Ca1 O4 Rh2 (Fd$\bar{3}$m, No. 227), uniaxial [111] strain of +1.5% by HSE06@PBE -> theoretical smallest direct gap 2.973 eV
Br1 C2 Y3 (P$\bar{3}$m1, No. 164) by DFT (r2SCAN) -> theoretical smallest direct gap 0.404 eV
Ge1 N2 O1 Si1 (P2$_1$, No. 4), (100)-plane biaxial strain: +2.25%, cell clamped out of plane by HSEsol -> theoretical smallest direct gap 4.708 eV
ordered AlP$_{0.25}$As$_{0.5}$Sb$_{0.25}$ (I$\bar{4}$2m, No. 121) by hybrid DFT (HSE06) -> theoretical smallest direct gap 1.840 eV
In1 O7 Sc1 Si2 (C2, No. 5), uniaxial [010] strain of +1% by rSCAN -> theoretical smallest direct gap 3.993 eV
ordered Mg$_{0.5}$Zn$_{0.5}$O (R$\bar{3}$m, No. 166) by WC -> theoretical smallest direct gap 2.682 eV; vs expt.: Mg0.5Zn0.5O (alloy, P63mc): band gap = 4.5 eV (film)
wurtzite BN by hybrid DFT (HSE06) -> theoretical smallest direct gap 9.967 eV; vs expt.: BN (hexagonal layered, P63/mmc): smallest direct gap = 6.36 eV (film, 300 K, photocurrent excitation spectroscopy)
Hf2 O6 Sn1 (P$\bar{3}$m1, No. 164), at a pressure of 10 GPa by B3LYP -> theoretical smallest direct gap 5.203 eV
Al1 La2 O6 Sc1 (R$\bar{3}$, No. 148), lattice fixed to that of La$_2$LuAlO$_6$ by DFT (LDA) -> theoretical smallest direct gap 4.241 eV
ordered PbHf$_{0.5}$Zr$_{0.5}$O$_3$ (P4/mmm, No. 123) by HSE06@PBE -> theoretical smallest direct gap 3.519 eV
Pb3HgS4 (R-3m), on the lattice of Pb3HgSe4 by DFT-PBE -> theoretical smallest direct gap 0.766 eV
CdBrI (P3m1) by rev-vdW-DF2 -> theoretical smallest direct gap 2.015 eV
ordered Si$_{2.75}$Ge$_{0.25}$N$_4$ (P1, No. 1), uniaxial [001] strain of +1% by DFT-PBEsol -> theoretical smallest direct gap 4.295 eV
O6 Si2 Sn1 (C2, No. 5) by HSE06@PBE -> theoretical smallest direct gap 5.296 eV
Ge1 N4 Si2 (Imma, No. 74), uniaxial [100] strain of +2.4% by PBE0@PBE -> theoretical smallest direct gap 3.735 eV
chalcopyrite CuGaSe$_2$ (I$\bar{4}$2d, No. 122) by hybrid DFT (HSE06) -> theoretical smallest direct gap 1.308 eV; vs expt.: band gap = 1.7 eV (chalcopyrite)
In1 N1 by PBE0 -> theoretical smallest direct gap 1.092 eV; vs expt.: band gap = 0.7 eV (approximate)
Na1 O1 Rb1 (P4/nmm, No. 129) by WC -> theoretical smallest direct gap 0.995 eV
Te1 Zn1 by GLLB-SC -> theoretical smallest direct gap 2.102 eV; vs expt.: band gap = 2.2 eV (sphalerite)
β-cristobalite SiO$_2$ (Fd$\bar{3}$m, No. 227) by GW (G0W0 from PBE) -> theoretical smallest direct gap 8.397 eV; vs expt.: SiO2 (P42/mnm): optical gap = 8.75 eV (single crystal, 290 K, optical absorption threshold)
S (P3$_2$21, No. 154) by GW (G0W0 from LDA) -> theoretical smallest direct gap 4.417 eV
ordered ZrGe$_{0.5}$Si$_{0.5}$O$_4$ (R3m, No. 160), at a pressure of 3 GPa by DFT-PBE -> theoretical smallest direct gap 4.670 eV
ordered Sn$_{0.25}$Ge$_{0.75}$S (Pm, No. 6) by HSE06@PBE -> theoretical smallest direct gap 1.845 eV; vs expt.: Sn0.25Ge0.75S (Pnma): smallest direct gap = 1.43 eV (nanostructure, diffuse reflectance)
La1 O1 S1 (Cmce, No. 64), uniaxial [100] strain of +1.5% by DFT-PBEsol -> theoretical smallest direct gap 1.815 eV